With LDA, we obtain for a neutral vacancy on the W sublattice in ordered W0.5Mo0.5Se1.5Te0.5 [P3m1, trigonal] (24-atom cell) (remark: doubtful: the moment doesn't fit the electron count, so bands are partly filled on this k-mesh) a calculated HOMO-LUMO gap of 0.000 eV. Calculations on ordered CaI1.25Br0.75 [Cm, monoclinic] with revPBE (remark: doubtful: it includes the strain energy of another functional's geometry) yield a formation enthalpy of -1.77 eV/atom. Calculations on a neutral Si vacancy (site 1 of 2) in kyanite (Al2SiO5) [P-1] (32-atom cell) with PBEsol yield a total spin moment m_s of the cell of 4 μB and a highest spin moment of any atom of 0.735 μB. With PBE, we obtain for the Ti2CN(110) surface [P4/mmm, tetragonal] (4.2 Å film) a surface energy of 1.60 J/m². With PBEsol, we obtain for LiAl [R-3m] (under +2% of biaxial strain in the (111) plane) a length of lattice vector a of 4.558 Å and a length of lattice vector c of 10.88 Å. With SevenNet-0+D3(BJ) (machine-learned potential), we obtain for a 2D slab of 2H-SnS2 (1 layer) a formation enthalpy of -0.47 eV/atom. With HSE06, we obtain for ordered SnSi1.5Ge0.5N4 [Pm, monoclinic] (remark: doubtful: it includes the strain energy of another functional's geometry) a mixing energy relative to SnGe2N4 and SnSi2N4 in the Pm structure of -14.40 meV/atom. Calculations on Ge replacing Ga in Zr2Ga [I4/mcm, tetragonal] (12.5% Ge) with r²SCAN yield a length of lattice vector a of 6.699 Å, a length of lattice vector c of 5.430 Å, an average of the 10 shortest interatomic distances from the doping site of 2.842 Å and a lattice volume change on a per-atom basis of -0.195 %. With SevenNet-l3i5 (machine-learned potential), we obtain for a neutral vacancy on the Pt sublattice in Pt2Si [I4/mmm, tetragonal] (24-atom cell, Si-rich) (remark: doubtful) a formation energy E_f of 0.02 eV. Calculations on Li4GeS2O2 [Cmcm, orthorhombic] with rSCAN (remark: doubtful: it includes the strain energy of another functional's geometry) yield a mixing energy relative to Li4GeO4 and Li4GeS4 in the Cmcm structure of 93.95 meV/atom. Calculations on a (010) surface slab of InI (about 12 Å thick, with K for the outermost In) with PBE yield a conduction band minimum below the vacuum level of 2.35 eV. Calculations on P replacing C (next to 3 Hf and 3 W) in Hf2W2C3 [R-3m, rhombohedral] (1 in 12) with r2SCAN+SOC yield a density of states within about 0.4 eV of the Fermi energy of 0.459 states/eV per atom. With optB88-vdW, we obtain for a 2D slab of ScInSe3 [P3m1, trigonal] (3 layers) a calculated energy gap of 0.00 eV. Calculations on ZrGeO4 [I41/a] with revPBE yield a formation enthalpy of -2.43 eV/atom. Calculations on a neutral Ti-on-Ag antisite in Ti2Ag [I4/mmm, tetragonal] (under +2% of biaxial strain in the (001) plane, 27-atom cell, Ti-rich) with PBEsol yield a formation energy E_f of 0.61 eV. Calculations on a (010) surface slab of TiVS2 (about 12 Å thick (on the ordered crystal's own axes), with Zr for the outermost Ti) with PBEsol yield a density of states within about 0.2 eV of the Fermi energy of 0.672 states/eV per atom. With PBEsol, we obtain for Ag replacing Cu in Li2CuO2 [C2/m, monoclinic] (1 in 5) (remark: doubtful) a density of states within about 0.4 eV of the Fermi energy of 0.430 states/eV per atom. With PET-MAD-S 1.6 (machine-learned potential), we obtain for VGe2Sb [R3m] a formation enthalpy of 0.26 eV/atom. Calculations on As substituting for S in tetragonal SiS2 [I-42d] (6.25% As) with PBE yield a calculated maximum bandgap in the neighbourhood of the Fermi energy of 1.781 eV. Calculations on a neutral Sn vacancy in SnSi2Ge3 [P3m1] (24-atom cell, from the pure elements) with PET-OMat-S (machine-learned potential) yield a formation energy E_f of 1.58 eV. With PBE, we obtain for the L12 PtFe3(111) surface [Pm-3m, cubic] (6.5 Å film) a density of states within about 0.2 eV of the Fermi energy of 1.323 states/eV per atom, a spin polarization around the Fermi energy of -74.01 % and a highest spin moment of any atom of 2.886 μB. Calculations on the TiNbO4(100) surface [Cmmm, orthorhombic] (6.6 Å film) with vdW-DF (remark: doubtful: it includes the strain energy of another functional's geometry) yield a surface energy of 0.53 J/m². Calculations on Fe replacing Co in H4CoO2Cl2 [C2/m, monoclinic] (1 in 4) with PBEsol0 (remark: doubtful) yield a calculated maximum bandgap in the neighbourhood of the Fermi energy of 3.913 eV. Calculations on the (10-10) surface of α-Ta2C [P-3m1] (10.7 Å film) with PBEsol yield a density of states within about 0.2 eV of the Fermi energy of 0.685 states/eV per atom. Calculations on a 2D slab of ordered In0.5Ga0.5Se [Pm, monoclinic] (1 layer) with HSE06@PBE yield a conduction band minimum below the vacuum level of 3.87 eV. Calculations on the (11-20) surface of CoAg [R-3m] (9.5 Å film) with PET-OMat-S (machine-learned potential) yield a surface energy of 1.01 J/m². With PBEsol, we obtain for the Co4Pd3(100) surface [C2/m, monoclinic] (15.6 Å film) an electron work function of 4.77 eV. Calculations on C replacing N (site 1 of 4) in ordered Ga0.75Al0.25N [Pm, monoclinic] (12.5% C) with PBEsol (remark: doubtful: the moment doesn't fit the electron count, so bands are partly filled on this k-mesh) yield a total spin moment m_s of the cell of 0.544 μB and a highest spin moment of any atom of 0.148 μB. Calculations on the Fe2P-type Pt2Ge(10-10) surface (11.8 Å film) with PBE yield a density of states within about 0.2 eV of the Fermi energy of 0.311 states/eV per atom. In experiments on CsPbI3 (orthorhombic perovskite, Pnma), the ionisation energy is 6.25 eV (film, UPS with fitted band onset). Calculations on the δ-CsPbI3(010) surface (4.8 Å film) with revPBE yield a valence band maximum below the vacuum level of 5.80 eV. With r²SCAN, we obtain for the neutral N interstitial in ZrRe2 [P63/mmc, hexagonal] (36-atom cell, Re-rich) a formation energy E_f of 0.31 eV. Calculations on the (111) surface plane of awaruite (Ni3Fe) (8.1 Å film) with PBEsol (remark: doubtful) yield a spin polarization around the Fermi energy of -64.19 %.